Calculated properties

According to PET-OMat-S (machine-learned potential), RbSc₂Cl₇ (Cmmm, no. 65) ((001) plane strained biaxially by +1.5%) has a volume of 27.7 A^3/atom.

According to r²SCAN, Cu₄Sn₂Se₃STe₂ (P1, no. 1) has a volume of 24.4 A^3/atom.

According to HSE06, Zr₆Nb (R3̄, no. 148) has a volume of 22.5 A^3/atom.

At the LDA level, Al₂B₃N₅ (I4̄m2, no. 119) (at p = 2 GPa) shows a volume of 7.3 A^3/atom.

According to SevenNet-0 (machine-learned potential), GeTiO₄ (Cc, no. 9) ((100) plane strained biaxially by -2%) has a volume of 20.9 A^3/atom.

At the LDA level, GaAl₄As₅ (I4̄m2, no. 119) shows a volume of 22.3 A^3/atom.

At the LDA level, MgZrRuAu (P4mm, no. 99) shows a volume of 16.7 A^3/atom.

According to MACE-MPA-0 (machine-learned potential), MoAu₅ (Cmmm, no. 65) (remark: not the ground state) has a volume of 17.7 A^3/atom.

According to r²SCAN, Sr₂ZrMnO₆ (Fm3̄m, no. 225) (remark: not the ground state) has a volume of 12.4 A^3/atom.

At the PBEsol level, Zn₂Y₂Cu₂As₃P (Cm, no. 8) shows a volume of 18.5 A^3/atom.

At the r²SCAN level, CdPbTeO6 (P312) shows a volume of 13.5 A^3/atom.

According to r²SCAN, RhPd₅ (P4/mmm, no. 123) ((100) plane strained biaxially by -1%) has a volume of 14.6 A^3/atom.

According to LDA, Li₃TaSe₄ (P4̄3m, no. 215) has a volume of 28.1 A^3/atom.

At the Stillinger-Weber (force field) level, CdZn4S2Te3 (R3m) (-0.8% biaxial strain in the (10-10) plane) shows a volume of 25.6 A^3/atom.

According to SOGGA, indium phosphide (InP) (I4/m, no. 87) (at p = 0.5 GPa) has a volume of 20.5 A^3/atom. Experiment gives InP (F-43m) at ambient pressure a volume of 25.27 Å³/atom (diffraction).

At the PBEsol level, Sr₂H₃F (Pn3̄m, no. 224) shows a volume of 16.1 A^3/atom.